Calculated properties

Sc2InGaN4 in Amm2 by PBEsol0 → calculated band gap 3.27 eV
In4P2AsSb in I-42m by PBEsol → volume 28.2 Å³/atom
β-Cu2HgI4 in No. 121, under uniaxial strain of +3% in the [001] direction, other dimensions fixed by PBEsol+D3(BJ) → calculated smallest direct gap 0.682 eV [measured: Cu2HgI4 (I-42m): band gap = 1.96 eV (film, optical measurement)]
PtO2 in No. 166 by HSE06+D3 → calculated smallest direct gap 3.705 eV
InGeS3 in No. 12 by HISS → calculated band gap 1.80 eV
YMn2Ga2 in I4/mmm by r²SCAN (remark: not the ground state) → lowest optical phonon at the zone centre (negative if imaginary) 124.0 cm⁻¹
ordered Sn0.8Ge0.1Si0.1 in No. 82 by r²SCAN → density 5.413 g/cm³, mean distance to the nearest neighbour 2.638 Å, lattice constant a 10.06 Å, lattice constant c 6.372 Å, mean distance from Ge to its 4 nearest neighbours 2.660 Å, mean distance from Sn to its 4 nearest neighbours 2.789 Å
V3ZnCu in No. 107 by PBEsol → resistivity times mean free path, ρλ (in the basal plane) 11.71 10⁻¹⁶ Ω m², resistivity times mean free path, ρλ (along c) 10.77 10⁻¹⁶ Ω m², Poisson's ratio (Hill average) 0.343, longitudinal speed of sound in a polycrystal 5.842 km/s, transverse speed of sound in a polycrystal 2.855 km/s, elastic Debye temperature 408.6 K
Ti5Mo in No. 2 by HSE06 (remark: without LO-TO splitting) → highest zone-center phonon 267 cm-1
ordered In2S0.5Se0.5 in No. 12, (001) in-plane biaxial strain of +2% by PET-OMAD-S (machine-learned potential) → lowest optical phonon at the zone centre (negative if imaginary) 35.81 cm⁻¹
SrPbTeO6 in No. 149, under +3% shear between [0001] and [11-20] by PBEsol → energy relative to the unstrained cell 1.494 meV/atom, shear stress 1.029 GPa
MgPb2SnSe4 in No. 12, at 1 GPa by HSE06 → lowest optical phonon at the zone centre (negative if imaginary) 48.23 cm⁻¹
CrNbC2 in No. 25 by HSE06 (remark: without LO-TO splitting) → highest zone-center phonon 630 cm-1
TaPt in No. 129 by SCAN (remark: doubtful: it includes the strain energy of another functional's geometry) → formation energy -0.75 eV/atom
YFe2Ga2C in No. 123 by SCAN+rVV10 → density of states within about 0.2 eV of the Fermi level 0.495 states/eV per atom
CdPtSn2O6 in No. 65, -1.5% uniaxial strain parallel to [001] by HSE06 → energy relative to the unstrained cell 2.361 meV/atom, uniaxial stress, positive in tension -4.020 GPa
alpha-WC, (11-20) in-plane biaxial strain of +3% by PET-MAD-S 1.6 (machine-learned potential) → volume 11.0 Å³/atom [measured: unstrained WC (P-6m2): volume = 10.38 Å³/atom (diffraction)]
MgMoN2 in No. 194, under uniaxial strain of +2% in the [0001] direction, other dimensions fixed by BEEF-vdW → energy relative to the unstrained cell 5.900 meV/atom, uniaxial stress, positive in tension 9.725 GPa
Ti6In2CN in No. 225 by LDA → density of states within about 0.4 eV of the Fermi level 0.855 states/eV per atom
Heusler MnNi2Sb in Fm-3m by SevenNet-0 (machine-learned potential) → lowest optical phonon at the zone centre (negative if imaginary) 98.10 cm⁻¹
NiAl2S4 in No. 12 by r2SCAN+rVV10 → bulk modulus 45 GPa
TaNb3Pt in No. 8 by PET-OMat-S (machine-learned potential) → formation energy -0.25 eV/atom
ordered Ba0.25Ca0.75O in No. 65 by HSE06+BSE → refractive index at 589 nm with excitons 2.018
PtB in No. 63, keeping the NiB lattice by PBEsol → lowest optical phonon at the zone centre (negative if imaginary) 190.6 cm⁻¹
LaTiPt2Zn in No. 119, (100) in-plane biaxial strain of +1.5% by HSE06 → density of states within about 0.2 eV of the Fermi level 0.718 states/eV per atom, energy relative to the unstrained cell 3.040 meV/atom, mean in-plane stress, positive in tension 1.549 GPa
Si3Ge5 in Amm2 by HSE06 → calculated smallest direct gap 1.019 eV
NbVAu2 in P4/mmm by mBEEF → density of states within about 0.4 eV of the Fermi level 0.942 states/eV per atom, energy of mixing from NbAu and VAu in the P4/mmm structure 13.84 meV/atom
LiRuF6 in R-3 by r²SCAN (remark: without LO-TO splitting) → highest zone-center phonon 663 cm-1
BaSiO3 in No. 166, -4.5% uniaxial strain parallel to [1-100] by AM05 → energy relative to the unstrained cell 20.55 meV/atom, uniaxial stress, positive in tension -12.63 GPa
Bi2P2Te4I3Br in Cm by r2SCAN+D3(BJ) → formation energy -0.30 eV/atom
FeB in No. 63, under +6.75% shear between [100] and [001] by PBEsol+DMFT → largest lasting moment of a d shell in the paramagnet 0.979 μB, largest instantaneous moment of a d shell 1.923 μB, mass enhancement of the quasiparticles 2.711
LaEr2Tl in No. 123 by MACE-MPA-0 (machine-learned potential) → lowest optical phonon at the zone centre (negative if imaginary) 57.87 cm⁻¹